DFT results

formula; symmetry; case; theory; remark; result; experimental value
Mg2Zn3Te5; Imm2; -; PW91; doubtful: it includes the strain energy of another functional's geometry; formation energy from the elements -0.62 eV per atom; -
HfGeSi₄N₈; Pm, monoclinic; -; SevenNet-l3i5+D3(BJ) (machine-learned potential); -; lowest optical-branch frequency at the BZ center (negative for an imaginary mode) 58.52 cm^-1; -
InAuGd; P6̄2m, hexagonal; shear strain of +3% between the [112̄0] and [0001] directions; CHGNet 0.3.0 (machine-learned potential); -; "E(ε) − E(0) 0.958 meV per atom; shear stress 0.424 GPa"; -
Cd₃Zn₂Mg₃S₈; Pm, monoclinic; -; PET-OMat-S (machine-learned potential); -; formation energy from the elements -0.97 eV per atom; -
BaTiO3; Amm2; +0.5% biaxial strain in the (001) plane; PBE; -; volume per atom 13.7 Å3/atom; unstrained BaTiO3 (Amm2): volume = 12.85 Å³/atom (diffraction)
rock-salt HfC; -; under uniaxial strain of +1.5% in the [001] direction; PBEsol; -; "crystal density 12.73 g/cc; mean nearest-neighbour (NN) spacing 2.303 Å; shortest Hf–neighbor distance in the first coordination shell 2.303 Å; largest Hf–ligand distance in the first coordination shell 2.343 Å; mean strain normal to the load axis -0.238 %"; unstrained HfC (fcc, Fm-3m): density = 12.76 g/cm³
PtSiCSn; P3m1, trigonal; -; rev-vdW-DF2; -; volume per atom 16.3 Å3/atom; -
L12 GaFe₃; Pm3̄m, cubic; -; PBE; -; formation energy from the elements -0.13 eV per atom; -
Pb₂ScKSe₆; Amm2, orthorhombic; -; r2SCAN; -; electronic DOS in a window of about ±0.2 eV centered on the Fermi energy 0.170 states/eV per atom; -
HfZrO4; P-4m2; +2.4% biaxial strain in the (001) plane; PET-OMat-S (machine-learned potential); -; volume per atom 11.8 Å3/atom; -
Al₂Mg; Fd3̄m, cubic; +1.5% equibiaxial strain in (001); PBEsol; -; "crystal density 2.305 g/cc; mean nearest-neighbour (NN) spacing 2.845 Å; shortest Mg–neighbor distance in the first coordination shell 3.136 Å; largest Mg–ligand distance in the first coordination shell 3.322 Å; strain perpendicular to the (001) plane -1.396 %"; -
TaFeLaKO₆; F4̄3m, cubic; -; PBEsol; -; computed band gap 0.00 eV; -
Zr₅PbBa₄O₁₅; Cmmm, orthorhombic; -; r²SCAN+rVV10; -; formation energy from the elements -3.48 eV per atom; -
MgGe₂ZrO₅; P3m1, trigonal; +1.5% equibiaxial strain in (0001); HSE06@PBE; -; computed band gap 2.33 eV; -
TaWCo6; P-6m2; -; LDA; -; electronic DOS in a window of about ±0.2 eV centered on the Fermi energy 0.974 states/eV per atom; -
Sn₃In₅Au₃Sb; Amm2, orthorhombic; -1.5% equibiaxial strain in (001); PBEsol; -; "electronic DOS in a window of about ±0.4 eV centered on the Fermi energy 0.422 states/eV per atom; E(ε) − E(0) 2.516 meV per atom; mean in-plane stress (negative in compression) -0.862 GPa"; -
TaScPb₂O₆; P4/mmm, tetragonal; -; LDA; doubtful; electron effective mass m* 0.42 m₀; -
TiSc₂SrO₆; R32, rhombohedral; -; r2SCAN; doubtful; harmonic mean of the directional hole effective masses 1.681 m₀; -
ScIn2B3N6; P31m; -; PBEsol; doubtful; harmonic mean of the directional hole effective masses 1.698 m₀; -
Zn2SiO4; I-42d; -2% biaxial strain in the (001) plane; PBE; -; computed lowest direct bandgap 2.758 eV; unstrained Zn2SiO4 (willemite, R-3): band gap = 5.4 eV
MoTiLi₂O₆; P4/mmm, tetragonal; under 5 GPa; PBE; doubtful; electronic DOS in a window of about ±0.2 eV centered on the Fermi energy 0.064 states/eV per atom; -
L12 Fe3Pt; Pm-3m; +1% uniaxial strain along [001]; MEAM (force field); -; volume per atom 12.6 Å3/atom; unstrained Fe3Pt (Pm-3m): volume = 12.97 Å³/atom (diffraction)
AlB₅N₆; P6̄m2, hexagonal; -; PBE+D3(BJ); -; volume per atom 9.8 Å3/atom; -
InScN₂; P3m1, trigonal; +3.6% equibiaxial strain in (0001); LDA; doubtful: it relaxed to a cell whose proportions differ from the given one's by over 8%; "E(ε) − E(0) 7.039 meV per atom; mean in-plane stress (negative in compression) -5.199 GPa"; -
Mn2As; P4/nmm; +2.4% uniaxial strain along [110]; PBEsol; -; "electronic DOS in a window of about ±0.2 eV centered on the Fermi energy 0.575 states/eV per atom; electron spin polarization in an energy window around E_F -33.51 %; largest local magnetic moment (spin contribution) 2.951 Bohr magnetons; E(ε) − E(0) 4.626 meV per atom; σ (uniaxial, tension positive) 4.877 GPa"; unstrained Mn2As (P4/nmm): ordered moment = 3.5 μB (for Mn, neutron powder diffraction)
CSi₅; P3m1, trigonal; -; LDA; -; compression modulus 109 GPa; -
Zn₃HgTe₄; P3m1, trigonal; -; optB88-vdW; -; computed lowest direct bandgap 0.198 eV; -
TiHfY₂O₇; Cm, monoclinic; +1% equibiaxial strain in (100), other strain components zero; PBEsol; doubtful: the k-points may have missed a band edge, or a crossing of bands; electron effective mass m* 4.36 m₀; -
VMoS₂Se₂; P6̄m2, hexagonal; -; PBE+D3(BJ); -; "electronic DOS in a window of about ±0.2 eV centered on the Fermi energy 0.426 states/eV per atom; electron spin polarization in an energy window around E_F -44.59 %; largest local magnetic moment (spin contribution) 0.631 Bohr magnetons"; -
anatase TiO₂; I4₁/amd, tetragonal; -3% equibiaxial strain in (001); PBEsol; -; static dielectric constant 32.2; unstrained TiO2 (anatase, I41/amd): static permittivity = 30
Sr3SnO; Pm-3m; on the lattice of Ca3SnO; PBEsol; -; electronic DOS in a window of about ±0.2 eV centered on the Fermi energy 0.043 states/eV per atom; -
Na8Li3InPb4; P-6m2; -; PET-MAD-S 1.6 (machine-learned potential); without LO-TO splitting; top zone-centre optical mode 257 cm^-1; -